Simulation summary

formula & space group & system & method & remark & result & measured \\
\hline
ZrPbO$_3$ & Pm-3m & on the lattice of PbTiO3 & DFT-PBE & - & shear modulus (Hill average) 111.6 GPa; Young's modulus (Hill average) 297.8 GPa; elastic constant C11 571.1 GPa; elastic constant C12 163.0 GPa; elastic constant C44 72.73 GPa & unstrained ZrPbO3 (cubic perovskite, Pm-3m): C11 180.3 GPa (single crystal, paraelectric phase, softened close to the antiferroelectric transition temperature, Brillouin light scattering), C44 71.3 GPa (single crystal, paraelectric phase, about 151 K above the antiferroelectric transition, Brillouin light scattering) \\
rock-salt MoN & - & - & PET-OMat-S (machine-learned potential) & doubtful: the cell is unstable against strain in DFT & longitudinal speed of sound in a polycrystal 6.561 km/s; transverse speed of sound in a polycrystal 2.657 km/s; elastic Debye temperature 412.8 K & - \\
alpha-MgSO$_4$ & - & -0.5% biaxial strain in the (001) plane & LAK & - & electron effective mass 0.48 m_e & - \\
NiPd$_2$PtSi$_4$ & Pm & - & PET-OMat-S (machine-learned potential) & without LO-TO splitting & highest zone-center phonon 395 cm-1 & - \\
VWN$_2$ & P-3m1 & - & SevenNet-0 (machine-learned potential) & - & bulk modulus 374 GPa & - \\
CdSnS$_2$ & P4/mmm & - & DFT (LDA) & - & elastic constant C33 168.7 GPa; elastic constant C44 22.83 GPa & - \\
NbScO$_4$ & Cmmm & +1.5% uniaxial strain along [100] & MACE-MPA-0 (machine-learned potential) & - & energy relative to the unstrained cell 3.312 meV/atom; uniaxial stress, positive in tension 5.743 GPa & - \\
hcp Co & P6$_3$/mmc & - & DFT-PBEsol & - & bulk modulus 245 GPa & bulk modulus 185 GPa (compressibility) \\
Sn$_2$ZnMgO$_6$ & Cm & - & rigid-ion Morse (force field) & - & shear modulus (Hill average) 36.57 GPa; Young's modulus (Hill average) 96.76 GPa; Poisson's ratio (Hill average) 0.323; longitudinal speed of sound in a polycrystal 4.887 km/s; transverse speed of sound in a polycrystal 2.499 km/s; elastic Debye temperature 364.1 K & - \\
Nb$_2$ScLaO$_8$ & I-4 & - & DFT-PBEsol & - & computed band gap 3.46 eV & - \\
CdCl2-type NiCl2 & R-3m & -1% biaxial strain in the (0001) plane & rev-vdW-DF2 & without LO-TO splitting & highest zone-center phonon 263 cm-1 & - \\
fluorite-type SiO$_2$ & - & - & DFT-r2SCAN & - & computed smallest direct gap 2.633 eV & SiO2 (P42/mnm): optical gap 8.75 eV (single crystal, 290 K, optical absorption threshold) \\